A (112̄0)-oriented surface of In₂SrP₂ (#194) (film thickness 6.1 Å) was studied in PBEsol, where its work function equals 4.00 eV.
Within PBEsol, the (001) surface of Ti2NbN3 (I4/mmm) (6.4 Å film) is found to have a work function of 3.16 eV.
The (110) surface of FeCoNi2B2 (Fmm2) (3.6 Å film) was studied in LDA, where its work function equals 4.55 eV.
The (0001) surface of alpha-B (R-3m) (4.2 Å film) was studied in LDA, where its work function equals 5.32 eV. When B (phase not stated) is measured, the work function is 4.6 eV (contact potential).
Within r²SCAN, a (112̄0)-oriented surface of NiAs-type CuSn (film thickness 8.2 Å) is found to have a work function of 4.60 eV.
An As_Pb center (next to 1 C) in a sheet of Pb₃Si₂C₃ (16.7% As-doped) was studied in optB88-vdW (remark: doubtful), where its work function equals 4.13 eV.
Within optB86b-vdW, a (100)-oriented surface of RuSeTe (#31) (film thickness 7.9 Å) (remark: doubtful) is found to have a work function of 4.97 eV.
A (101)-oriented surface of FeZr₂ (#140) (film thickness 10.4 Å) was studied in LDA, where its work function equals 4.03 eV.
A (111)-oriented surface of fluorite-type CoSi₂ (#225) (film thickness 15.5 Å) was studied in PBEsol, where its work function equals 5.06 eV. Measurements on CoSi2 (Fm-3m) find a work function of 4.4 eV.
Within r²SCAN, a (112̄0)-oriented surface of NiCoSi₄ (#166) (film thickness 3.8 Å) is found to have a work function of 4.71 eV.
A freestanding sheet of ReMoS₄ (#8) (2-layer) was studied in PBE+D3(BJ), where its work function equals 4.43 eV.
A (001)-oriented surface of CuTi₂ (#139) (film thickness 10.6 Å) was studied in PBEsol, where its work function equals 4.07 eV.
Within PBE, the (001) surface of rock-salt LaSe (Fm-3m) (15.3 Å film) is found to have a work function of 2.52 eV.
Within revPBE, a (110)-oriented surface of Al₂CuNi (#123) (film thickness 4.1 Å) is found to have a work function of 4.58 eV.
Within RPBE, a (100)-oriented surface of tetragonal SnP (film thickness 9.5 Å) is found to have a work function of 4.77 eV.
The (001) surface of W2MoSi6 (C222) (6.6 Å film) was studied in PBE, where its work function equals 4.29 eV.
A freestanding sheet of vulcanite (CuTe) (3-layer) was studied in PBE+D3, where its work function equals 4.46 eV.
A (101)-oriented surface of Tl₂Au (#140) (film thickness 4.4 Å) was studied in PBE, where its work function equals 3.55 eV.
The (010) surface of ZrSn2 (Fddd) (12.1 Å film) was studied in PBE, where its work function equals 4.35 eV.
A sheet of SnGeTe4 was studied in r2SCAN+D3(BJ) (remark: doubtful), where its work function equals 5.25 eV.
Within PBE, a (010)-oriented surface of AlTa (#65) (film thickness 14.8 Å) is found to have a work function of 4.08 eV.
A (100)-oriented surface of ordered W₀.₅Mo₀.₅Si₂ (#12) (film thickness 7.8 Å) was studied in PBE, where its work function equals 4.44 eV.
Within optB86b-vdW, a (100) film of PdNiInSb (about 7 Å thick (on the ordered crystal's own axes)) is found to have a work function of 4.61 eV.
Within PBEsol, N substituting for S (5-fold site) in a sheet of Sb4S3Te3 (1 in 6) (remark: doubtful) is found to have a work function of 5.08 eV.
A freestanding sheet of 1T-TiSe₂ (#164) (1-layer) was studied in optB88-vdW (remark: doubtful), where its work function equals 5.54 eV.
Within WC, a (001)-oriented surface of clinocervantite (SbO₂) (film thickness 6.5 Å) is found to have a work function of 4.98 eV.
Within PBEsol, a (112̄0)-oriented surface of L11 CuNi (film thickness 4.9 Å) is found to have a work function of 4.66 eV.
A (010)-oriented surface of Zr₂HfN₃ (#12) (film thickness 9.6 Å) was studied in PBEsol, where its work function equals 3.07 eV.
Within PBE, the (111) surface of Al (Fm-3m) (11.6 Å film) is found to have a work function of 3.90 eV. Experiment gives it a work function of 4.25 eV (fcc, (111) face).
Within PBEsol, a neutral Al vacancy (site 3 of 4) in a sheet of Al8Te4SeS3 (32-atom cell) (remark: doubtful) is found to have a work function of 4.82 eV.
Within PBEsol, a (112̄0)-oriented surface of MnNa₂N₂ (#164) (film thickness 7.4 Å) is found to have a work function of 1.98 eV.
Within PBEsol, a (112̄0)-oriented surface of MnCrTe₂ (#164) (film thickness 6.1 Å) is found to have a work function of 4.26 eV.